Computed values

MnGeO4 (Cmmm), +2% biaxial strain in the (001) plane, other dimensions held by PBEsol+U → net magnetic moment 0.00 μB per atom
wurtzite gallium arsenide, ε_[11-20] = +3.6%, uniaxial by GFN1-xTB (tight binding) → lowest optical phonon at the zone centre (negative if imaginary) 47.02 cm⁻¹
PtNi3AuZn3 (P-4m2) by DFT (LDA) (remark: doubtful: the average over energy may be far from the value at the Fermi level itself, and can even change the other way) → density of states within about 0.2 eV of the Fermi level 0.668 states/eV per atom
K2Ni3O4 (C2/c) by PBE+U → volume 14.7 Å³ per atom
KLiSnN2 (P-4m2) by PET-OMat-S (machine-learned potential) → volume 17.6 Å³ per atom
Pb2MgMoO6 (I4/m) by DFT (LDA) → mean electron effective mass 0.97 electron masses
GaAl2N3 (P3m1), +3% uniaxial strain along [0001] by DFT-PBEsol → volume 11.0 Å³ per atom
Cu2InScO4 (P-3m1) by DFT-HSE06 → theoretical smallest direct gap 3.167 eV
Ni (nickel) (Fm-3m) by AM05 → volume 10.3 Å³ per atom [experiment: volume = 10.94 Å³/atom (diffraction)]
ordered Cd0.25Mg0.75Te (Amm2) by DFT-PBEsol → theoretical smallest direct gap 1.711 eV [experiment: Cd0.25Mg0.75Te (alloy, F-43m): band gap = 2.8 eV (film)]
Al6P5As (P3m1) by DFT-PBE (remark: doubtful: the result may have an error that comes from the set-up or the analysis) → mean electron effective mass 0.33 electron masses
alpha-LiFeO2-type lithium indium oxide, ε_[001] = -2%, uniaxial by PET-OMAD-S (machine-learned potential) → volume 10.8 Å³ per atom
Al3B5Sb8 (P3m1) by PBE+D3(BJ) → volume 20.3 Å³ per atom
KTaO3 (KTO) (Pm-3m), (111) in-plane biaxial strain of +1.6% by MACE-MPA-0 (machine-learned potential) → lowest optical phonon at the zone centre (negative if imaginary) -116.2 cm⁻¹
Co3Pt2Cu3 (P-4m2) by DFT-PBE → density of states within about 0.2 eV of the Fermi level 1.094 states/eV per atom, spin polarisation near the Fermi level -65.73 %, largest spin moment on one atom 1.784 μB
ordered CdSi0.5Ge0.5O3 (R-3) by PBE+rVV10L (remark: doubtful: it includes the strain energy of another functional's geometry) → formation energy -1.67 eV per atom